Relaxed structures from a DFT study of Ru on Zr's site in PbZrO3 (Pbam)

They can include metastable forms and reference structures, such as a clean host or a free molecule. Learned potentials proposed many of the starting structures, and made any amorphous part.

A periodic cell (O48Pb16RuZr15, charge -4, atomic moments summing to 1.9 μB), relaxed in r2SCAN with forces of up to 0.20 eV/Å left:
80
Lattice="-5.9157 0 8.2202 5.9157 0 8.2202 0 11.8259 0" pbc="T T T"
O 0.244 2.614 1.946
O -0.35 9.2 1.884
O 0.432 6.675 1.953
Ru 0.527 4.658 2.083
Zr -1.455 7.421 2.071
O 0.01 0.002 2.486
Pb -1.502 4.467 3.919
Pb 1.722 7.257 3.874
Pb 1.218 1.677 3.951
O -1.537 7.633 4.121
O 1.3 9.959 4.145
Pb -1.134 10.405 4.115
O -1.279 1.818 4.169
O 1.499 4.061 4.194
O 2.938 5.89 5.846
O -3.051 6.006 5.918
O -0.026 11.765 5.922
O -2.934 0.001 6.039
O -0.015 5.892 6.078
O 3.082 11.694 6.057
Zr -1.529 1.513 6.202
Zr 4.369 1.49 6.205
Zr 1.426 4.437 6.242
Zr -1.412 7.352 6.201
O -3.041 8.814 6.224
Zr -4.336 10.368 6.192
Zr 1.551 10.36 6.161
O 2.936 2.876 6.296
O 0.098 2.842 6.523
O 2.822 8.754 6.522
O -0.108 8.936 6.477
O -2.948 2.957 6.578
Pb -1.172 10.29 8.127
Pb 1.206 1.592 8.208
O -4.234 4.856 8.213
O -1.764 7.191 8.246
Pb -4.262 7.281 8.198
Pb 1.724 7.402 8.204
Pb 4.668 10.31 8.162
O -4.694 10.614 8.237
O 1.212 10.693 8.246
O -1.172 1.064 8.258
O 4.66 1.119 8.268
Pb -4.642 1.662 8.283
O 1.742 4.729 8.276
O 4.143 6.977 8.251
Pb 4.407 4.476 8.372
Pb -2.029 4.452 8.557
O 2.774 8.729 10.006
O -0.182 9.065 10.03
O 0.206 2.789 10.055
O -2.731 2.946 10.154
O 3.143 3.075 10.191
O -3.211 8.677 10.198
Zr -1.5 1.362 10.297
Zr 4.37 1.429 10.305
Zr 1.423 4.454 10.32
Zr -1.396 7.412 10.294
Zr -4.413 10.328 10.288
Zr 1.527 10.337 10.295
O 0.067 5.992 10.364
O -2.936 11.75 10.435
O 2.998 11.761 10.522
O -2.795 5.899 10.615
O 0.089 0.013 10.696
O 2.936 5.93 10.696
Pb -2.081 4.315 12.136
Pb 1.14 1.487 12.334
O 1.307 9.967 12.345
O -1.266 1.741 12.365
O 1.347 4.106 12.362
O -1.525 7.758 12.355
Pb 1.794 7.351 12.453
Pb -1.127 10.318 12.469
O 0.051 0.01 14.051
Zr 1.442 4.433 14.373
O 0.03 5.969 14.355
Zr -1.477 7.326 14.362
O -0.212 9.019 14.597
O 0.099 2.863 14.77

A periodic cell (O96Pb32RuZr31, charge -4, atomic moments summing to 2 μB), relaxed in r2SCAN:
160
Lattice="0 11.8259 -8.2202 0 -11.8259 -8.2202 -11.8314 0 -8.2202" pbc="T T T"
O -8.926 -0.006 -22.472
Pb -10.589 1.645 -20.761
O -10.579 -1.811 -20.554
O -10.204 3.961 -20.42
O -5.89 0.008 -18.829
O -8.831 -0.067 -18.574
Zr -10.405 -7.37 -18.518
O -9.062 -3.084 -18.452
Zr -10.307 -1.469 -18.488
Zr -7.486 1.465 -18.483
Zr -10.414 4.463 -18.457
O -6.106 -2.792 -18.308
O -11.69 -8.951 -18.207
O -5.803 2.833 -18.229
O -11.724 2.863 -18.113
O -8.791 2.975 -18.076
O -10.062 -6.88 -16.551
Pb -7.133 -1.509 -16.482
Pb -4.736 1.539 -16.453
Pb -10.082 7.451 -16.452
Pb -10.598 -10.23 -16.391
O -7.684 -4.6 -16.438
Pb -10.175 -4.495 -16.361
O -10.639 -1.204 -16.424
O -4.752 -1.129 -16.432
O -7.076 1.073 -16.413
O -1.242 1.224 -16.42
Pb -10.609 1.578 -16.435
Pb -7.678 4.39 -16.447
O -10.051 4.812 -16.39
O -7.685 7.068 -16.426
Pb -7.885 -7.403 -16.224
O -5.752 2.812 -14.654
O -11.672 2.863 -14.682
O -8.703 3.069 -14.658
O -8.603 -8.84 -14.573
O -3.157 -3.094 -14.615
O -6.164 -2.697 -14.586
O -9.068 8.737 -14.61
O -11.564 -9.237 -14.469
O -9.148 -3.127 -14.474
O -2.774 3.115 -14.492
Zr -4.517 -7.385 -14.378
Ru -11.359 -7.21 -14.391
O -11.482 -5.225 -14.415
Zr -7.309 -4.417 -14.376
Zr -10.329 -1.456 -14.379
Zr -4.403 -1.499 -14.374
Zr -1.581 1.415 -14.373
Zr -7.458 1.469 -14.362
Zr -4.495 4.432 -14.37
Zr -10.416 4.465 -14.354
Zr -7.337 7.386 -14.388
Zr -10.332 10.348 -14.382
O -5.828 -5.814 -14.269
O -8.859 -0.025 -14.215
O -3.03 0.016 -14.188
O -5.938 5.909 -14.227
O -0.12 -0.108 -14.066
O -8.744 -5.858 -14.043
O -2.953 -5.932 -13.977
O -11.777 0.082 -13.958
O -8.855 5.904 -13.99
O -3.008 5.957 -14.014
O -5.907 0.036 -13.944
Pb -7.964 -7.486 -12.618
Pb -10.092 -4.515 -12.582
Pb -1.558 4.41 -12.542
Pb -4.776 -10.29 -12.28
O -7.282 -10.09 -12.301
O -4.354 -7.71 -12.332
Pb -1.842 -7.392 -12.28
Pb -4.181 -4.506 -12.327
O -1.634 -4.065 -12.325
O -7.436 -4.039 -12.314
O -4.603 -1.857 -12.314
O -10.55 -1.828 -12.309
Pb -7.097 -1.469 -12.336
Pb -1.166 -1.431 -12.268
Pb -10.66 1.441 -12.274
Pb -4.781 1.46 -12.313
O -1.291 1.824 -12.308
O -7.264 1.859 -12.31
O -10.19 4.043 -12.339
O -4.58 4.145 -12.308
Pb -7.64 4.51 -12.348
Pb -4.182 7.27 -12.273
Pb -10.021 7.432 -12.276
O -7.478 7.755 -12.345
O -4.566 9.962 -12.318
Pb -7.045 10.312 -12.223
O -2.988 -5.909 -10.675
O -5.919 0.005 -10.664
O -8.852 5.921 -10.73
O -11.83 0.023 -10.632
O -8.861 -5.946 -10.547
O -0.009 -5.898 -10.475
O -0.073 -0.06 -10.533
O -3.101 6.037 -10.496
O -5.839 -5.821 -10.379
O -8.872 -0.008 -10.429
O -2.978 0.012 -10.422
O -5.938 5.922 -10.401
O -0.053 5.876 -10.386
Zr -1.554 -10.324 -10.259
Zr -7.373 -4.485 -10.312
Zr -1.442 -4.444 -10.288
Zr -10.303 -1.475 -10.275
Zr -4.398 -1.468 -10.269
Zr -1.522 1.489 -10.273
Zr -4.495 4.423 -10.291
Zr -7.358 7.381 -10.259
Zr -1.429 7.37 -10.273
Zr -4.344 10.366 -10.271
O -2.91 -8.83 -10.231
Zr -4.507 -7.387 -10.238
Zr -7.467 1.492 -10.246
O -3.157 -3.098 -9.998
O -9.006 -3.028 -9.954
O -6.091 -2.827 -9.972
O -0.201 -2.847 -10.049
O -5.756 2.804 -9.988
O -8.752 3.052 -9.954
O -3.095 8.786 -9.993
O -0.175 8.979 -9.965
O -2.876 3.014 -9.902
Pb -4.24 -4.422 -8.262
Pb -7.155 -1.592 -8.256
Pb -1.254 -1.451 -8.28
Pb -4.155 7.339 -8.298
O -4.271 -7.088 -8.205
O -1.766 -4.834 -8.222
O -10.662 -1.111 -8.217
O -4.724 -1.105 -8.215
O -7.091 1.079 -8.219
O -1.218 1.105 -8.185
Pb -4.669 1.548 -8.249
Pb -1.747 4.361 -8.222
O -4.161 4.786 -8.189
O -1.786 7.038 -8.201
Pb -1.201 10.276 -8.208
Pb -1.53 -7.354 -8.092
O -3.152 -3.06 -6.495
O -0.17 8.945 -6.475
O -6.073 -2.841 -6.444
O -5.7 2.778 -6.357
O -2.781 3.088 -6.38
O -0.361 -2.6 -6.322
Zr -1.511 -4.354 -6.175
Zr -4.391 -1.457 -6.159
Zr -7.414 1.374 -6.175
Zr -1.527 1.485 -6.144
Zr -1.443 7.371 -6.143
O -2.903 -0.034 -5.973
O -0.012 5.91 -5.982
O -5.879 -0.029 -5.745
Pb -1.176 -1.436 -4.162
O -1.635 -4.122 -4.101
O -1.279 1.849 -4.101
O -2.938 -0.006 -2.203

A periodic cell (O48Pb16RuZr15, charge +4), relaxed in HSE06 with forces of up to 0.16 eV/Å left:
80
Lattice="-5.9157 0 8.2202 5.9157 0 8.2202 0 11.8259 0" pbc="T T T"
O 0.356 3.15 1.735
O -0.162 8.98 1.779
Zr -1.458 7.426 2.028
O 0.187 5.745 2.147
O 0.059 0.109 2.398
O 1.506 4.16 3.863
Pb -1.778 4.356 3.995
O -1.312 1.88 4.095
Pb 1.855 7.451 4.083
O -1.601 7.657 4.101
O 1.333 9.991 4.098
Pb 1.114 1.421 4.185
Pb -1.093 10.264 4.216
O 2.871 5.936 5.718
O 0.013 0.02 5.777
O -3.034 5.953 5.902
O -2.984 0.043 6.033
O 2.925 0.053 6.003
O -0.037 5.86 6.135
Zr -4.361 10.354 6.142
Zr -1.553 1.489 6.163
Zr 4.381 1.46 6.172
O 3.244 3.206 6.222
Zr 1.43 4.473 6.226
Zr -1.415 7.352 6.171
Zr 1.569 10.36 6.181
O 0.233 2.819 6.345
O -0.204 9.018 6.332
O -2.747 3.138 6.45
O 2.804 8.734 6.376
O -3.109 8.766 6.449
O -1.198 1.211 8.217
Pb -4.72 1.495 8.208
Pb 1.143 1.537 8.224
Pb -1.709 4.421 8.203
O 1.81 4.673 8.205
O -1.784 7.006 8.244
O 4.161 7.003 8.201
Pb 1.787 7.45 8.198
Pb -4.109 7.475 8.22
Pb 4.77 10.229 8.179
Pb -1.19 10.311 8.192
O 1.185 10.641 8.211
O -4.735 10.747 8.208
O 4.742 1.322 8.253
Pb 4.214 4.345 8.276
O -4.162 4.774 8.415
O 0.148 2.865 10.015
O -3.147 8.721 10.016
O 2.834 8.731 10.035
O -0.146 8.968 10.023
O 3.223 3.129 10.15
O -2.926 3.195 10.103
Zr 4.297 1.359 10.301
Zr -1.523 1.463 10.301
Zr 1.413 4.44 10.277
Ru -4.384 4.475 10.279
Zr -1.349 7.414 10.262
Zr 1.528 10.339 10.279
Zr -4.361 10.389 10.268
O -2.934 0.004 10.44
O 0.017 5.916 10.38
O 2.915 11.824 10.405
O -0.044 0.001 10.606
O -3.096 5.798 10.567
O 2.989 5.91 10.597
O -1.287 1.848 12.334
O 1.625 4.123 12.349
Pb 1.852 7.331 12.318
O -1.678 7.656 12.291
O 1.332 10.018 12.32
Pb -1.147 10.407 12.317
Pb 1.131 1.462 12.399
Pb -1.701 4.431 12.54
O -0.051 11.785 14.026
O -0.146 5.731 14.182
Zr 1.456 4.434 14.346
Zr -1.416 7.363 14.365
O 0.292 2.741 14.586
O -0.135 8.916 14.645

A periodic cell (O48Pb16RuZr15, charge +3, net moment 1 μB), relaxed in HSE06 with forces of up to 0.11 eV/Å left:
80
Lattice="-5.9157 0 8.2202 5.9157 0 8.2202 0 11.8259 0" pbc="T T T"
O 0.449 3.164 1.764
O -0.182 8.987 1.802
Zr -1.467 7.411 2.048
Ru 1.485 4.524 2.104
O 0.159 5.786 2.139
O 0.058 0.125 2.353
O 1.52 4.262 3.927
O -1.31 1.86 4.084
Pb -1.829 4.299 4.054
O -1.615 7.68 4.101
O 1.289 10.028 4.102
Pb 1.121 1.387 4.172
Pb -1.128 10.188 4.236
Pb 1.827 7.52 4.281
O 0.005 0.025 5.796
O 2.913 5.911 5.829
O -3.028 5.973 5.894
O 2.921 0.035 5.998
O -3.006 0.051 6.1
O 0.028 5.942 6.097
Zr -4.371 10.338 6.135
Zr 4.369 1.446 6.186
Zr -1.548 1.479 6.154
O 3.203 3.173 6.212
Zr 1.403 4.475 6.209
Zr -1.433 7.332 6.188
Zr 1.542 10.386 6.193
O 0.214 2.822 6.337
O 2.718 8.688 6.277
O -0.24 9.046 6.295
O -2.761 3.113 6.392
O -3.115 8.777 6.393
Pb -4.69 1.41 8.103
O -1.21 1.241 8.221
O 4.726 1.375 8.248
O 1.784 4.634 8.211
O -1.772 7.089 8.239
O 4.169 7.1 8.203
Pb 1.798 7.42 8.224
Pb -4.116 7.462 8.207
Pb 4.772 10.179 8.188
Pb -1.202 10.304 8.21
O 1.176 10.602 8.211
O -4.746 10.678 8.209
Pb 1.116 1.581 8.254
Pb 4.154 4.309 8.279
Pb -1.815 4.351 8.294
O -4.202 4.728 8.305
O -3.145 8.719 10.045
O -0.16 8.965 10.041
O 0.177 2.832 10.073
O -2.858 3.117 10.126
O 3.246 3.127 10.149
O 2.817 8.729 10.058
Zr 4.298 1.327 10.293
Zr -1.582 1.482 10.297
Zr 1.403 4.459 10.298
Zr -1.368 7.426 10.267
Zr 1.511 10.338 10.283
Zr -4.369 10.36 10.277
O -3.073 5.706 10.403
O 0.005 5.917 10.371
O -2.955 11.815 10.415
O 2.901 11.821 10.383
O 2.982 5.915 10.555
O -0.053 11.794 10.608
O -1.308 1.825 12.337
O 1.643 4.148 12.343
Pb 1.845 7.318 12.347
O -1.697 7.598 12.292
O 1.304 10.024 12.323
Pb -1.141 10.424 12.326
Pb 1.102 1.518 12.365
Pb -1.713 4.343 12.549
O -0.044 11.814 14.065
O -0.088 5.792 14.193
Zr 1.444 4.438 14.426
Zr -1.399 7.324 14.36
O 0.236 2.775 14.515
O -0.17 8.944 14.615

A periodic cell (O48Pb16RuZr15, charge +2, net moment 2 μB), relaxed in HSE06 with forces of up to 0.13 eV/Å left:
80
Lattice="-5.9157 0 8.2202 5.9157 0 8.2202 0 11.8259 0" pbc="T T T"
O -0.175 8.972 1.798
O 0.451 3.056 1.869
Ru 1.47 4.522 2.068
O 0.178 5.758 2.133
O 0.032 0.089 2.349
O 1.558 4.23 4.009
Pb 1.114 1.471 4.135
O -1.312 1.847 4.089
Pb -1.833 4.294 4.055
O -1.618 7.677 4.103
O 1.29 10.023 4.104
Pb 1.85 7.46 4.229
Pb -1.11 10.232 4.251
O -0.006 0.012 5.816
O 2.926 5.933 5.861
O -3.004 5.952 5.889
O 2.945 0.023 6.03
O -2.984 0.032 6.061
Zr 1.403 4.462 6.134
O 0.036 5.951 6.096
Zr -4.366 10.359 6.146
Zr -1.547 1.472 6.161
Zr 4.37 1.457 6.178
O 3.177 3.139 6.242
Zr -1.427 7.334 6.178
Zr 1.549 10.387 6.18
O 0.206 2.814 6.34
O 2.73 8.707 6.304
O -0.239 9.04 6.312
O -2.761 3.11 6.379
O -3.138 8.758 6.366
O -1.209 1.244 8.222
Pb -4.715 1.516 8.168
Pb 1.129 1.603 8.232
Pb 4.118 4.304 8.242
O 1.774 4.625 8.203
O -1.773 7.104 8.229
O 4.169 7.112 8.207
Pb 1.788 7.407 8.154
Pb -4.122 7.474 8.216
Pb 4.784 10.199 8.183
Pb -1.186 10.281 8.212
O 1.174 10.597 8.212
O -4.73 10.653 8.209
O 4.734 1.381 8.251
Pb -1.81 4.366 8.306
O -4.203 4.696 8.308
O -0.166 8.953 10.035
O 0.187 2.824 10.079
O -2.812 3.123 10.134
O 3.234 3.12 10.143
O -3.149 8.718 10.058
O 2.808 8.738 10.055
Zr 4.306 1.339 10.295
Zr -1.57 1.46 10.287
Zr 1.41 4.465 10.281
Zr -1.39 7.399 10.269
Zr 4.395 7.451 10.264
Zr 1.496 10.348 10.283
Zr -4.375 10.364 10.278
O -2.968 0 10.41
O 2.897 0.003 10.385
O -0.008 5.901 10.372
O -3.027 5.746 10.49
O 2.98 5.91 10.552
O -0.054 11.785 10.603
O -1.314 1.814 12.333
O 1.65 4.144 12.34
O -1.677 7.63 12.304
O 1.292 10.013 12.323
Pb 1.1 1.534 12.364
Pb -1.838 4.33 12.387
Pb 1.826 7.324 12.394
Pb -1.133 10.39 12.35
O -0.038 11.815 14.052
O -0.006 5.875 14.225
Zr 1.436 4.446 14.411
Zr -1.396 7.325 14.366
O 0.243 2.779 14.533
O -0.189 8.977 14.604

A periodic cell (O48Pb16RuZr15, charge +1, net moment 3 μB), relaxed in HSE06 with forces of up to 0.15 eV/Å left:
80
Lattice="-5.9157 0 8.2202 5.9157 0 8.2202 0 11.8259 0" pbc="T T T"
O 0.262 2.996 1.837
O -0.155 8.955 1.809
Zr -1.372 7.327 2.047
Ru 1.475 4.45 2.063
O 0.076 5.801 2.148
O 0.01 0.045 2.391
O 1.534 4.195 3.995
Pb 1.107 1.493 4.12
O -1.319 1.842 4.102
Pb -1.803 4.381 4.055
Pb 1.823 7.328 4.092
O -1.607 7.65 4.098
O 1.318 10.02 4.104
Pb -1.088 10.308 4.166
O -0.006 0.003 5.801
O 2.919 5.923 5.79
O -2.983 5.916 5.881
O -2.963 0.008 6.018
O 2.958 0.008 6.035
O -0.005 5.903 6.058
Zr -1.557 1.471 6.164
Zr 4.367 1.464 6.172
Zr 1.412 4.457 6.169
Zr -1.411 7.36 6.173
Zr -4.361 10.362 6.167
Zr 1.561 10.361 6.165
O 0.197 2.815 6.349
O 3.161 3.125 6.252
O -2.782 3.092 6.405
O -3.136 8.742 6.363
O 2.785 8.742 6.407
O -0.2 9.013 6.361
O -1.205 1.218 8.225
O 4.726 1.305 8.24
Pb -4.731 1.637 8.244
Pb 1.14 1.571 8.221
Pb -1.807 4.394 8.25
O 1.767 4.668 8.202
O -1.773 7.072 8.225
O 4.168 7.053 8.217
Pb -4.121 7.455 8.242
Pb 1.817 7.471 8.237
Pb 4.765 10.21 8.218
Pb -1.165 10.274 8.217
O -4.729 10.639 8.214
O 1.179 10.64 8.221
Pb 4.168 4.337 8.255
O -4.209 4.666 8.321
O 0.153 2.841 10.048
O -3.125 8.745 10.035
O -0.155 8.957 10.034
O -2.877 3.134 10.137
O 3.167 3.107 10.116
O 2.824 8.743 10.054
Zr 4.325 1.415 10.289
Zr -1.556 1.462 10.293
Zr 1.404 4.451 10.277
Zr -1.399 7.388 10.272
Zr 1.549 10.344 10.279
Zr -4.358 10.369 10.273
O -2.961 0.01 10.415
O 2.93 0.017 10.403
O -0.023 5.893 10.381
O -3.058 5.861 10.544
O 2.967 5.91 10.582
O -0.037 11.819 10.612
O -1.312 1.822 12.327
O 1.607 4.133 12.337
Pb 1.881 7.389 12.34
O -1.668 7.656 12.307
O 1.316 10.016 12.32
Pb 1.109 1.485 12.366
Pb -1.839 4.398 12.366
Pb -1.114 10.379 12.353
O -0.023 11.813 14.014
O -0.038 5.867 14.259
Zr 1.423 4.455 14.371
Zr -1.418 7.357 14.367
O 0.217 2.797 14.579
O -0.19 8.982 14.598

A periodic cell (O48Pb16RuZr15, net moment 2 μB), relaxed in HSE06 with forces of up to 0.12 eV/Å left:
80
Lattice="-5.9157 0 8.2202 5.9157 0 8.2202 0 11.8259 0" pbc="T T T"
O -0.164 8.973 1.813
O 0.27 2.975 1.852
Zr -1.347 7.302 2.055
O 0.044 5.862 2.169
O 0.018 0.041 2.395
Pb 1.111 1.548 4.092
O -1.303 1.841 4.099
O 1.549 4.191 4.073
Pb -1.794 4.424 4.055
Pb 1.787 7.282 4.073
O -1.614 7.678 4.107
O 1.316 10.005 4.105
Pb -1.083 10.332 4.141
O -2.97 5.908 5.844
O 2.92 5.928 5.811
O 0 11.825 5.801
O 2.97 0 6.047
O -2.952 11.823 6.022
O -0.013 5.913 6.067
Zr -1.545 1.466 6.158
Zr 4.374 1.464 6.175
Zr 1.402 4.459 6.154
Zr -1.421 7.367 6.176
Zr -4.358 10.359 6.172
Zr 1.557 10.364 6.156
O 3.158 3.107 6.299
O 0.196 2.812 6.371
O -2.777 3.076 6.381
O -3.149 8.73 6.364
O 2.783 8.751 6.418
O -0.2 9.009 6.378
O -1.201 1.197 8.221
O 4.739 1.284 8.237
Pb 1.144 1.572 8.22
Pb -4.727 1.659 8.245
Pb -1.85 4.379 8.247
O 1.777 4.682 8.213
O -1.792 7.073 8.225
O 4.161 7.065 8.213
Pb 1.82 7.467 8.237
Pb 4.769 10.219 8.219
Pb -1.158 10.279 8.218
O -4.72 10.638 8.215
O 1.179 10.648 8.221
Pb 4.16 4.366 8.252
O -4.204 4.68 8.253
Pb -4.148 7.405 8.264
O -3.143 8.726 10.043
O -0.168 8.961 10.037
O 0.168 2.828 10.051
O -2.847 3.088 10.129
O 3.171 3.106 10.099
O 2.806 8.752 10.051
Zr 4.351 1.438 10.282
Zr -1.551 1.459 10.286
Ru -4.419 4.432 10.277
Zr 1.398 4.456 10.278
Zr -1.406 7.385 10.273
Zr -4.36 10.363 10.275
Zr 1.553 10.355 10.279
O 2.949 0.022 10.396
O -0.031 5.893 10.38
O -2.947 11.817 10.409
O -3.064 5.851 10.539
O 2.962 5.911 10.599
O -0.024 11.816 10.625
O -1.313 1.81 12.332
O 1.614 4.119 12.328
Pb -1.898 4.371 12.34
Pb 1.881 7.401 12.325
O -1.679 7.653 12.303
O 1.324 10.017 12.323
Pb 1.109 1.498 12.369
Pb -1.106 10.379 12.358
O -0.013 11.812 14.014
O -0.027 5.892 14.254
Zr 1.416 4.467 14.377
Zr -1.427 7.357 14.358
O 0.214 2.801 14.574
O -0.198 8.991 14.588

A periodic cell (O48Pb16RuZr15, charge -1, net moment 1 μB), relaxed in HSE06:
80
Lattice="-5.9157 0 8.2202 5.9157 0 8.2202 0 11.8259 0" pbc="T T T"
O -0.162 8.978 1.8
O 0.185 2.861 1.867
Zr -1.361 7.317 2.055
O 0.004 5.906 2.183
O 0 0.008 2.412
Pb 1.101 1.591 4.031
Pb -1.771 4.44 4.03
Pb 1.759 7.213 4.016
O -1.319 1.837 4.109
O 1.544 4.193 4.091
O -1.623 7.691 4.113
O 1.315 9.993 4.106
Pb -1.084 10.365 4.135
O -2.968 5.909 5.831
O 2.923 5.931 5.793
O -0.002 11.82 5.797
O -2.943 11.816 6.011
O 2.976 11.821 6.039
O -0.01 5.912 6.06
Zr 1.558 10.367 6.145
Zr -1.542 1.466 6.161
Zr 4.377 1.466 6.174
Zr 1.411 4.455 6.165
Zr -1.418 7.365 6.177
Zr -4.357 10.363 6.181
O 3.156 3.102 6.316
O 0.197 2.813 6.377
O -2.777 3.072 6.391
O -3.153 8.728 6.371
O 2.798 8.77 6.447
O -0.193 9.001 6.392
O -1.184 1.181 8.221
O 4.725 1.243 8.224
Pb 1.158 1.564 8.213
O -4.22 4.67 8.234
O 1.787 4.701 8.217
O 4.15 7.048 8.208
O -1.787 7.077 8.222
Pb 1.815 7.48 8.233
Pb 4.763 10.237 8.219
Pb -1.153 10.267 8.224
O -4.719 10.641 8.218
O 1.18 10.661 8.217
Pb -4.726 1.705 8.299
Pb -1.882 4.37 8.286
Pb 4.182 4.381 8.268
Pb -4.147 7.397 8.28
O 0.171 2.826 10.042
O -3.137 8.739 10.031
O 2.795 8.758 10.036
O -0.168 8.973 10.031
O -2.827 3.03 10.121
O 3.152 3.107 10.089
Zr -1.542 1.449 10.285
Zr 4.376 1.47 10.271
Ru -4.419 4.43 10.275
Zr 1.402 4.455 10.278
Zr -1.411 7.377 10.282
Zr -4.362 10.36 10.278
Zr 1.562 10.37 10.28
O 2.953 0.024 10.398
O -0.017 5.9 10.388
O -2.943 11.804 10.417
O -3.009 5.906 10.557
O 2.952 5.913 10.613
O -0.009 11.81 10.636
O -1.301 1.806 12.332
O 1.614 4.107 12.324
Pb -1.92 4.375 12.295
Pb 1.877 7.403 12.338
O -1.653 7.685 12.31
O 1.332 10.01 12.326
Pb 1.12 1.489 12.375
Pb -1.1 10.371 12.353
O -0.008 11.809 14.005
O -0.021 5.904 14.251
Zr 1.418 4.465 14.37
Zr -1.434 7.362 14.352
O 0.204 2.809 14.58
O -0.195 8.992 14.597

A periodic cell (O48Pb16RuZr15, charge -2), relaxed in HSE06 with forces of up to 0.20 eV/Å left:
80
Lattice="-5.9157 0 8.2202 5.9157 0 8.2202 0 11.8259 0" pbc="T T T"
O -0.124 8.961 1.765
O 0.197 2.739 1.917
Zr -1.379 7.347 2.07
O 0.028 5.969 2.17
O -0.038 11.783 2.399
Pb 1.131 1.706 3.865
Pb -1.76 4.478 4.021
O -1.323 1.805 4.109
Pb 1.741 7.223 4.075
O -1.593 7.688 4.111
O 1.304 9.996 4.111
Pb -1.084 10.402 4.147
O 1.539 4.178 4.158
O -2.929 5.888 5.781
O 2.939 5.948 5.803
O -0.035 11.776 5.848
O -2.958 0.011 5.999
O 3.002 11.806 6.044
O 0.011 5.932 6.053
Zr 1.562 10.386 6.142
Zr -1.52 1.464 6.151
Zr 4.369 1.481 6.172
Zr 1.407 4.453 6.186
Zr -1.426 7.379 6.204
Zr -4.343 10.355 6.203
O -3.132 8.739 6.255
O 0.172 2.837 6.444
O -2.771 3.061 6.386
O 3.15 3.102 6.358
O 2.797 8.77 6.434
O -0.164 8.979 6.419
O -1.181 1.17 8.224
O 4.73 1.242 8.21
Pb 1.171 1.572 8.22
O -4.205 4.655 8.165
O 1.815 4.736 8.234
O -1.765 7.107 8.224
O 4.158 7.059 8.208
Pb 1.817 7.511 8.217
Pb 4.779 10.249 8.233
Pb -1.139 10.26 8.211
O -4.706 10.665 8.218
O 1.196 10.659 8.218
Pb -4.703 1.746 8.288
Pb -1.888 4.328 8.268
Pb 4.171 4.4 8.281
Pb -4.189 7.201 8.551
O 0.184 2.835 10.022
O 2.806 8.774 10.031
O -0.139 8.985 10.006
O -2.806 3.014 10.112
O 3.159 3.104 10.061
O -3.088 8.795 10.058
Zr -1.517 1.432 10.281
Zr 4.367 1.465 10.258
Ru -4.406 4.442 10.277
Zr 1.408 4.469 10.285
Zr -1.389 7.402 10.296
Zr -4.353 10.358 10.28
Zr 1.559 10.376 10.283
O -2.976 0.02 10.422
O 2.941 0.021 10.402
O -0.026 5.891 10.396
O -3.026 6.042 10.509
O 2.982 5.895 10.607
O -0.014 11.804 10.624
Pb -1.999 4.369 12.216
O -1.312 1.824 12.329
O 1.645 4.087 12.307
O -1.599 7.713 12.324
O 1.313 10.019 12.328
Pb 1.137 1.499 12.427
Pb 1.898 7.474 12.421
Pb -1.1 10.368 12.404
O 0 11.822 13.999
O 0.019 5.94 14.236
Zr 1.425 4.48 14.352
Zr -1.417 7.369 14.358
O 0.212 2.808 14.536
O -0.208 9.033 14.582

A periodic cell (O48Pb16RuZr15, charge -3, net moment 1 μB), relaxed in HSE06:
80
Lattice="-5.9157 0 8.2202 5.9157 0 8.2202 0 11.8259 0" pbc="T T T"
O -0.259 9.125 1.807
O 0.336 2.508 1.935
Ru 0.805 4.489 2.082
O 0.333 6.505 2.119
Zr -1.468 7.499 2.095
Zr 1.499 10.351 2.088
O -0.034 11.773 2.533
Pb -1.442 4.366 3.833
Pb 1.725 7.314 3.867
Pb 1.185 1.639 3.951
O 1.244 4.153 4.133
O -1.633 7.592 4.138
O -1.278 1.863 4.163
O 1.288 9.974 4.155
Pb -1.116 10.422 4.244
O 2.919 5.907 5.88
O -0.04 11.781 5.887
O -2.922 0.004 6.037
O -3.043 5.966 6.049
O 3.037 11.737 6.066
Zr -1.529 1.532 6.21
Zr 4.336 1.512 6.178
O 2.96 2.947 6.173
Zr 1.419 4.455 6.221
O 0.004 5.938 6.156
Zr -1.422 7.319 6.24
O -3.144 8.763 6.199
Zr -4.34 10.406 6.203
Zr 1.559 10.379 6.176
O -0.171 8.966 6.433
O 0.094 2.851 6.512
O 2.814 8.776 6.507
O -2.922 3 6.573
Pb 4.724 10.268 8.121
O 4.671 1.196 8.247
Pb -4.705 1.632 8.174
Pb 1.176 1.688 8.229
O 4.229 7.071 8.229
Pb 1.813 7.433 8.167
Pb -1.138 10.226 8.174
O -4.687 10.626 8.24
O 1.19 10.643 8.238
O -1.175 1.131 8.26
O 1.703 4.572 8.257
O -4.474 4.739 8.272
O -1.746 7.286 8.272
Pb -4.28 7.252 8.424
Pb -2.099 4.407 8.485
Pb 4.378 4.536 8.538
O 2.774 8.749 10.002
O 0.25 2.796 10.101
O -0.182 9.061 10.054
O -2.663 2.988 10.184
O 3.224 3.067 10.224
O -3.234 8.686 10.227
Zr -1.503 1.341 10.292
Zr 4.39 1.382 10.286
Zr 1.451 4.474 10.316
Zr -1.346 7.392 10.304
Zr 1.529 10.36 10.295
O 3.134 5.801 10.42
O 0.063 5.945 10.367
O -2.98 11.797 10.432
O 2.978 11.785 10.477
O -2.833 5.95 10.567
O 0.068 0.005 10.666
Pb -2.093 4.327 12.082
Pb 1.104 1.537 12.324
O -1.264 1.738 12.348
O -1.525 7.747 12.343
O 1.305 9.995 12.349
O 1.489 4.152 12.355
Pb -1.093 10.293 12.471
Pb 1.812 7.458 12.657
O 0.025 11.822 14.08
O 0.029 5.981 14.264
Zr -1.468 7.312 14.343
Zr 1.409 4.454 14.36
O 0.112 2.838 14.641
O -0.208 9.015 14.566
